Simulation summary

GGA-PBEsol gives YAu3O6 (space group C2/m) a transverse elastic wave velocity in the polycrystal of 1.844 km s⁻¹ and a Debye temperature ΘD from the average sound velocity of 257.1 K.

HSE06 gives MoCo4Al5 (space group P4/mmm) (-1.2% biaxial strain in the (001) plane) a mean density of states in a window of roughly ±0.2 eV centred on EF of 0.296 states/eV per atom, a strain energy per atom of 4.510 meV per atom and an average in-plane stress (σxx + σyy)/2 (tensile > 0) of -5.099 GPa.

r²SCAN gives C3 Si1 W8 (space group No. 166) an optical reflectivity at a wavelength of 589 nm of 53.47 % and a refractive index at a wavelength of 193 nm of 1.893.

HSEsol gives AlB2-type chromium diboride (+2% (0001) biaxial strain) a mean density of states in a window of roughly ±0.2 eV centred on EF of 0.176 states/eV per atom, a spin polarization near the Fermi level of 10.09 % and a maximum spin magnetic moment on a single atom of 2.408 μ_B. Experiment gives CrB2 (P6/mmm) an ordered moment of 0.5 μB (for Cr, in a cycloidal order, by neutron scattering, on a very thin sample).

HSE06 predicts that In6 O1 S2 Se6 (space group No. 44) has a formation energy per atom of -0.7 eV/atom.

HSE06 gives Ba1 Cu1 In1 Se1 Te2 (space group No. 36) a calculated band gap Eg of 0.3 eV.

PET-OMat-S (machine-learned potential) predicts that C3 Nb1 Ta1 W2 (space group No. 160) has an incompressibility of 285 GPa.

r²SCAN0 gives Ba3CaHf2O8 (space group P-3m1) (on the lattice of Ba3CaGe2O8) a calculated Eg (direct) of 6.561 eV.

HSE06+D3 predicts that Sb2 Se2 Te1 (space group No. 166) (uniaxial strain ε = +2% along [0001]) has a cell parameter a of 4.080 Å, a cell length c of 30.29 Å, a mass density of 6.036 g/cm^3, a mean nearest-neighbor separation of 2.856 Å, a shortest center-to-vertex distance in the Te coordination polyhedron of 3.129 Å and a d_max from Te to its first coordination shell of 3.129 Å. As measured, unstrained Sb2 Se2 Te1 (tetradymite type, R-3m) has a = 4.105 Å.

SCAN+rVV10 gives YbPd2Pt (space group P4/mmm) (remark: 4f levels left out) a calculated band gap Eg of 0.0 eV.

HSE06 predicts that Cd2 In1 Li1 Se4 (space group No. 121) (+1.5% (001) biaxial strain) has a calculated band gap Eg of 2.0 eV.

SevenNet-0 (machine-learned potential) gives F6 N1 Na1 Rb2 (space group No. 225) a polycrystalline longitudinal sound velocity of 4.542 km s⁻¹, a transverse elastic wave velocity in the polycrystal of 2.530 km s⁻¹ and a Debye temperature ΘD from the average sound velocity of 342.3 K.